Simulation summary

(11-20)-oriented Hf2Ni3CuAl2 surface (P3m1, trigonal), film thickness 6.1 Å by r2SCAN+rVV10 → surface energy σ 2.48 J/m²
(100)-oriented Zr2VN2 surface (C2/m, monoclinic), film thickness 9.0 Å by MS-PBEl → average DOS within approximately ±0.2 eV of the Fermi level 0.376 states/eV per atom, electron spin polarization in an energy window around E_F 11.61 %
(10-10)-oriented MoNi2 surface (P6/mmm, hexagonal), film thickness 10.5 Å by GAM → work function 4.66 eV
(001)-oriented HfCo4Ge6 surface (I-42m, tetragonal), film thickness 4.3 Å by r2SCAN → surface energy σ 1.58 J/m²
MgHgZn2Te3Se (Cm) by PET-OMat-S+D3(BJ) (machine-learned potential) → G_Hill 17.25 GPa, Young's modulus (Voigt–Reuss–Hill average) 45.90 GPa, maximum phonon frequency at Γ (simulation cell) 296.9 cm⁻¹, energy relative to the composition-weighted average of MgHgZn2Se4 and MgHgZn2Te4 in their I-42m forms 6.108 meV atom⁻¹, Voigt-Reuss-Hill Poisson ratio ν_VRH 0.330, longitudinal acoustic velocity (polycrystalline average) 3.434 km/s
TiSn3S4Se4 (C2), P substituting for Se (site 1 of 2), 1 in 8 by HSE06 (remark: doubtful: the cell isn't fully relaxed) → calculated largest gap near E_F 0.527 eV, calculated E_LUMO − E_HOMO 0.000 eV
In2HfSe3 (P21/m, monoclinic) by rVV10 → calculated E_LUMO − E_HOMO 0.147 eV
Li3ZnAg3 (Amm2) by r2SCAN → crystal density 6.362 g cm⁻³, mean nearest-neighbour distance 2.683 Å, cell parameter a 4.548 Å, length of lattice vector b 4.540 Å, c-axis length 20.72 Å, average distance from Li to its 14 nearest neighbors 2.892 Å
Hf3FeRh2 (P4/mmm, tetragonal) by r2SCAN → average DOS within approximately ±0.2 eV of the Fermi level 0.612 states/eV per atom, electron spin polarization in an energy window around E_F 18.42 %, largest local magnetic moment (spin contribution) 1.673 μB
HgZnSTe (I212121), neutral S interstitial, 32-atom cell, from the pure elements by PBEsol → formation energy E_f 1.07 eV
Hf2FeIn (P4/mmm) by r2SCAN → average DOS within approximately ±0.2 eV of the Fermi level 0.785 states/eV per atom
V2CdBr6, neutral Br vacancy (next to 3 V) in a sheet, 27-atom cell by r2SCAN+rVV10 (remark: not the ground state) → total magnetic moment per cell 19 μB, largest local magnetic moment (spin contribution) 2.824 μB
Ni2Al5 (C2/c, monoclinic) by LDA (remark: doubtful: it includes the strain energy of another functional's geometry) → ΔE_f -0.45 eV/atom
InGa3S4 (R3m, rhombohedral), Sn_{Ga} (site 1 of 3), 1 of 12 replaced by rVV10 → substitutional energy 1.57 eV
Mg3Pt12Ge (P4/mmm, tetragonal), neutral Mg_{Pt} (site 3 of 5), 32-site supercell by r2SCAN → mean radial shift ⟨Δr⟩ of the defect's first neighbours (negative if inward) -0.011 Å, largest displacement of a host atom 0.049 Å
CsAsF4 (C2, monoclinic) by PET-MAD-S 1.6 (machine-learned potential) → volume per atom 21.3 Å^3/atom; vs lab value: CsAsF4 (P21): volume = 21.10 Å³/atom (diffraction)
Cr2GaC MAX phase (P63/mmc, hexagonal), Ni_{Ga}, 1 of 8 replaced by PET-OMat-S (machine-learned potential) → substitutional energy 0.66 eV
(001)-oriented Ta2TiO6 surface (P42/mnm, tetragonal), film thickness 17.8 Å by r2SCAN+rVV10 → average DOS within approximately ±0.2 eV of the Fermi level 0.243 states/eV per atom, electron spin polarization in an energy window around E_F 76.08 %, largest local magnetic moment (spin contribution) 0.796 μB
Ni4MnFe3 (I4/mmm, tetragonal) by PBEsol → θ_D^el 517.7 K
Mg4CuIn (C2/c, monoclinic) by r2SCAN → average DOS within approximately ±0.4 eV of the Fermi level 0.338 states/eV per atom
CaCuSn (Pnma), neutral Ca interstitial, 24-atom cell by PBEsol → average DOS within approximately ±0.4 eV of the Fermi level 0.438 states/eV per atom
(001)-oriented NbRh8 surface (I4/mmm, tetragonal), film thickness 5.7 Å by r2SCAN → average DOS within approximately ±0.2 eV of the Fermi level 1.564 states/eV per atom
BaNi3Zn2 (P6/mmm, hexagonal), neutral V_{Zn}, 36-site supercell by PBEsol → average DOS within approximately ±0.4 eV of the Fermi level 0.551 states/eV per atom
(010)-oriented HfGeN2O surface (Cc, monoclinic), film thickness 6.2 Å by r2SCAN (remark: doubtful: the cells may differ in a second way, such as a distortion that only some of them made, so their differences needn't come from the stated change) → calculated E_g 2.31 eV